Calculated properties

Compound; Symmetry; Case; Method; Remark; Result; experiment
copper (Cu); #225; -; PBEsol; -; bulk modulus 165 GPa; bulk modulus 140 GPa (293 K, soft)
ZrMoS4; Cm; -; r2SCAN+D3(BJ); -; "density 4.427 g/cm³; mean distance to the nearest neighbour 2.447 Å; lattice constant a 12.20 Å; lattice constant b 3.336 Å; lattice constant c 5.906 Å; β of the conventional cell 100.1 °"; -
Ga2S2Te; I41md; -; LDA; -; electron effective mass 0.37 m_e; -
zincblende aluminum monophosphide; -; (001) biaxial strain, ε = +2.25%; PBE; -; "lowest optical phonon at the zone centre (negative if imaginary) 412.9 cm⁻¹; mean electronic relative permittivity 8.202; long-wavelength refractive index (mean over directions) 2.864; birefringence (extraordinary less ordinary index) -0.040"; "unstrained AlP (F-43m): refractive index 3.03 (near the band-gap wavelength); unstrained AlP (zincblende, F-43m): electronic permittivity 7.6 (300 K)"
Zn3SnTe4; P4/mmm; -; PBE; -; density of states within about 0.2 eV of the Fermi level 0.329 states/eV per atom; -
MgPd3; #65; -; LAK; doubtful: it includes the strain energy of another functional's geometry; formation energy -0.38 eV/atom; -
γ-CuBr; F-43m; +1% uniaxial strain along [111]; GFN1-xTB (tight binding); -; lowest optical phonon at the zone centre (negative if imaginary) 167.2 cm⁻¹; -
IrCuAl2; #123; at the lattice parameters of CoCuAl2; MS2; -; computed band gap 0.00 eV; -
geikielite (magnesium titanium trioxide); -; under 5 GPa pressure; HSE03; -; computed smallest direct gap 5.043 eV; MgTiO3 (geikielite, R-3) at ambient pressure: band gap 3.7 eV
ordered K0.5Rb0.5BiF4; #10; -; r²SCAN; doubtful; hole mass (harmonic mean over directions) 2.886 m_e; -
Ni5Cu3Al4; #156; -; r²SCAN; -; density of states within about 0.4 eV of the Fermi level 0.472 states/eV per atom; -
α-quartz silicon(IV) oxide; -; -; rigid-ion Morse (force field); -; volume 12.7 Å³/atom; volume 12.56 Å³/atom (diffraction)
ordered GaAs0.2Sb0.8; #160; (10-10) biaxial strain, ε = -1%; PET-MAD-S 1.6 (machine-learned potential); -; "energy relative to the unstrained cell 1.835 meV/atom; mean in-plane stress, positive in tension -1.095 GPa"; -
ordered AlTa0.5Nb0.5N2O; #1; uniaxial strain ε = -2.4% along [100]; HSE03; -; computed band gap 3.77 eV; -
RbOs2S6; #227; -; PET-OMat-S (machine-learned potential); -; volume 25.0 Å³/atom; -
cassiterite (tin(IV) oxide); -; uniaxial strain ε = -1.5% along [100]; r²SCAN; -; volume 12.1 Å³/atom; unstrained SnO2 (P42/mnm): volume 11.92 Å³/atom (diffraction)
Li2RhIn; #216; -; rev-vdW-DF2; -; formation energy -0.29 eV/atom; -
Al2AsSb; P3m1; -1% biaxial strain in the (0001) plane; HSE06@PBE; -; computed smallest direct gap 1.131 eV; -
ordered In0.75Ga0.25As0.5P0.5; #115; -; MACE-MPA-0+D3(BJ) (machine-learned potential); -; lowest optical phonon at the zone centre (negative if imaginary) 48.19 cm⁻¹; -
WMo2VSe8; P-6m2; +1% biaxial strain in the (0001) plane; PBE+D3(BJ); -; "density of states within about 0.4 eV of the Fermi level 0.166 states/eV per atom; spin polarisation near the Fermi level -24.50 %; largest spin moment on one atom 0.811 μB"; -
CoCu; #166; -; MACE-MPA-0 (machine-learned potential); -; "shear modulus (Hill average) 76.99 GPa; Young's modulus (Hill average) 201.4 GPa; elastic constant C11 331.1 GPa; elastic constant C12 149.3 GPa; elastic constant C13 84.37 GPa; elastic constant C33 292.1 GPa"; -
WNb3; #123; (100) biaxial strain, ε = +1.6%; PET-OMat-S (machine-learned potential); -; volume 17.8 Å³/atom; -
ordered PbHf0.5Ti0.5O3; #107; -; MACE-MPA-0+D3(BJ) (machine-learned potential); -; formation energy -2.64 eV/atom; -
defect chalcopyrite CdAl2S4; I-4; +2.4% biaxial strain in the (110) plane; PET-MAD-S 1.6 (machine-learned potential); -; volume 23.5 Å³/atom; unstrained CdAl2S4 (I-4): volume 22.82 Å³/atom (diffraction)
Pb2MoO5; C2/m; +2% uniaxial strain along [010]; PBE; -; volume 18.8 Å³/atom; unstrained Pb2MoO5 (C2/m): volume 16.98 Å³/atom (diffraction)
FeBN2; #187; -; WC; -; "density of states at the Fermi level 0.425 states/eV per atom; mean Fermi velocity 3.179 10⁵ m/s"; -
ordered Ge0.2Si0.8C; #160; under 0.5 GPa pressure; LDA; -; density of states within about 0.2 eV of the Fermi level 0.179 states/eV per atom; -
Sr2TiN2Br2; I4/mmm; at 15 GPa; HSE06; -; computed band gap 1.08 eV; -
TaWAl2N4; #156; -; PBE; doubtful: it includes the strain energy of another functional's geometry; formation energy -0.80 eV/atom; -
Ta2TiMoC2; P3m1; -; PET-OMAD-S (machine-learned potential); -; "elastic constant C44 53.77 GPa; Poisson's ratio (Hill average) 0.322; longitudinal speed of sound in a polycrystal 5.431 km/s; transverse speed of sound in a polycrystal 2.784 km/s; elastic Debye temperature 394.8 K"; -
MgZn4O5; Cm; -2.4% biaxial strain in the (100) plane; MACE-MPA-0 (machine-learned potential); -; "energy relative to the unstrained cell 8.452 meV/atom; mean in-plane stress, positive in tension -4.511 GPa"; -
indium metal (In); #166; -; PBEsol; -; volume 32.1 Å³/atom; In (I4/mmm): volume 25.49 Å³/atom (diffraction)